DFT results

## ScTi3CN3 (Pm-3m)
r2SCAN results
net spin moment: 0.00 μ_B/atom

## Zr13Rh7 (P3m1)
r2SCAN, from the Fermi surface results
mean plasma frequency: 1.39 eV

## TlRbC<sub>4</sub>O<sub>4</sub> (C2/m, No. 12)
r2SCAN results
mass density: 3.79 g/cm³
cohesive energy: 5.30 eV/atom

## SnPdMg (P6<sub>3</sub>mc, No. 186)
PBEsol results
E<sub>form</sub>: -0.48 eV/atom

## lanthanum tungsten nitride (R3c, No. 161), temperature: 300, grain: 50
r2SCAN results
four-phonon contribution to the total scattering rate of heat-carrying phonons at 300 K (BTE, r2SCAN): 6 %
r2SCAN BTE mean free path Λ<sub>50</sub> at 50% thermal conductivity accumulation at 300 K: 15.6 nm
κ<sub>L</sub>/κ<sub>L</sub>,bulk for a grain size of 50 nm (r2SCAN, 300 K): 68 %

## CrAuNiS<sub>3</sub> (P3m1, No. 156)
r2SCAN results
maximum on-site magnetic moment: 2.67 μ_B
magnetization: 0.00 T
energy advantage of parallel spin alignment over the best alternative arrangement: -22 meV per magnetic atom

## Heusler InPd<sub>2</sub>Ho
r2SCAN, Reuss's bound at 300 K results
Reuss bulk modulus K<sub>R</sub> at 300 K (r2SCAN): 110.5 GPa

## AlSr<sub>2</sub>SbO<sub>6</sub> (Fm-3m, No. 225)
HSE06 results
theoretical E<sub>gap</sub>: 4.25 eV

## Sr<sub>2</sub>BaTeO<sub>6</sub> (P2<sub>1</sub>/c, No. 14), temperature: 300
Boltzmann equation in PET-MAD, on a structure that the potential relaxed and DFT didn't results
average lattice thermal conductivity at 300 K from the Boltzmann transport equation with a machine-learned potential: 1.15 W/m-K
BTE-calculated κ<sub>latt</sub> in the direction of easiest heat flow at 300 K (ML interatomic potential): 1.19 W/m-K
Boltzmann-transport lattice thermal conductivity κ<sub>l</sub> along the poorest-conducting direction at 300 K from a machine-learned force field: 1.10 W/m-K
κ<sub>L</sub>,max/κ<sub>L</sub>,min at 300 K (MLIP, BTE): 1.08
directionally averaged lattice thermal conductivity κ<sub>L</sub> of the isotopically pure crystal at 300 K from the phonon BTE with an ML potential: 1.16 W/m-K
mean ratio of phonon linewidth to phonon frequency at 300 K from the Boltzmann equation with MLIP force constants: 3.3 %

## NbGa<sub>3</sub>Ra<sub>3</sub>Si<sub>2</sub>O<sub>14</sub> (P321, No. 150)
r2SCAN results
net spin moment: 0.00 μ_B/atom

## hexagonal perovskite Ta<sub>4</sub>Ba<sub>5</sub>O<sub>15</sub>
r2SCAN, of the electrons alone, at long wavelengths results
index of refraction: 2.095
optical anisotropy Δn: 0.109

## Zr<sub>2</sub>PCl<sub>2</sub> (R-3m, No. 166)
optB86b-vdW results
E<sub>form</sub>: -1.73 eV/atom

## TiHo<sub>2</sub>O<sub>5</sub> (Pnma, No. 62)
r2SCAN results
electronic part of the relative permittivity (ε<sub>el</sub>): 4.16
minimum optical phonon frequency at q = 0: 74 1/cm
ω<sub>max</sub>(Γ) with LO–TO splitting: 888 1/cm
average polar-mode frequency ⟨ω⟩: 271 1/cm

## alpha-germanium(II) telluride (R3m, No. 160)
r2SCAN+rVV10 with independent particles and r2SCAN+rVV10's gap results
IPA optical dielectric constant: 37.68
spread of the absorption onset energy E<sub>onset</sub> between polarisations: 0.16 eV
experiment: electronic permittivity = 37 (crystalline, degenerate p-type)

## calcium orthosilicate (P2<sub>1</sub>2<sub>1</sub>2<sub>1</sub>, No. 19), spin polarization neglected
r2SCAN results
atomic volume: 12.5 Å³/atom
experiment: Ca2SiO4 (P21/c): volume = 12.32 Å³/atom (diffraction)

## AgAl2AsSe2 (I-4m2)
r2SCAN+rVV10 results
mass density: 4.59 g/cm³
E<sub>hull</sub> (compound itself excluded from the hull): 35 meV per atom
cohesive energy: 3.84 eV/atom

## zinc-blende BP (F-43m)
r2SCAN results
atomic volume: 11.7 Å³/atom
experiment: volume = 11.68 Å³/atom (diffraction)

## AlGePo (R-3m, No. 166)
rev-vdW-DF2 results
mass density: 5.66 g/cm³
E<sub>hull</sub> (compound itself excluded from the hull): -11 meV per atom
electronic DOS g(E<sub>F</sub>): 0.01 per eV per atom

## TlSr2AsTe4 (Cm)
r2SCAN+rVV10 results
net spin moment: 0.00 μ_B/atom

## niobium dioxide bromide (Ama2, No. 40)
r2SCAN+D4 results
E<sub>form</sub>: -2.38 eV/atom

## Al<sub>3</sub>Na<sub>4</sub>Si<sub>3</sub>O<sub>12</sub>I (P-43n, No. 218)
r2SCAN results
hydrostatic piezoelectric strain constant: 0.0 pC/N
maximum shear-mode piezoelectric charge coefficient: 8.0 pC/N
highest piezoelectric coupling k² for thickness-shear vibration: 4.7 %

## orthorhombic lanthanum orthoborate
r2SCAN+rVV10 results
E<sub>form</sub>: -3.39 eV/atom

## BaTeO3 (P21/m)
HSE06, of the electrons alone, at long wavelengths results
optical anisotropy Δn: 0.140
index of refraction: 1.860

## SnZrBa<sub>2</sub>O<sub>6</sub> (P4/mmm, No. 123)
r2SCAN, without spin-orbit coupling results
electron effective mass m*: 0.41 mₑ

## ZrP2O6F2 (P-3m1)
r2SCAN, of the electrons alone, at long wavelengths results
optical anisotropy Δn: 0.143
index of refraction: 1.648

## BiPbPd<sub>3</sub> (P-6m2, No. 187)
r2SCAN+rVV10, for the best-conducting or the mean polarisation results
lowest plasmon energy for the most conductive or the average polarisation: 11.07 eV

## dipotassium tritelluride (Pnma, No. 62)
self-consistent phonons (a learned potential corrected by r2SCAN+rVV10, on DFT's structure as the potential relaxed it when warm) results
degree of anharmonicity at 300 K (SCPH, machine-learned potential corrected to r2SCAN+rVV10): 0.30

## Hg3Ta2O2F8 (P21/c)
an independent-particle absorption spectrum (r2SCAN+rVV10, shifted to HSE06's gap) results
589 nm birefringence: 0.813
refractive index at 589 nm: 2.16
theoretical absorption onset relative to the band gap: 0.00 eV

## zinc nitride fluoride (P4<sub>1</sub>2<sub>1</sub>2, No. 92)
r2SCAN+rVV10 results
atomic volume: 13.7 Å³/atom

## platinum scandium chloride (PtSc₆Cl₁₀) (C2/m, #12)
r2SCAN+rVV10 results
theoretical E<sub>gap</sub>: 0.00 eV

## Ba2PtBi2 (Imm2)
r2SCAN results
E<sub>form</sub>: -0.91 eV/atom

## Sr2CoO3 (C2/m)
r2SCAN results
remark: the magnetic order is undecided
energy advantage of parallel spin alignment over the best alternative arrangement: 1 meV per magnetic atom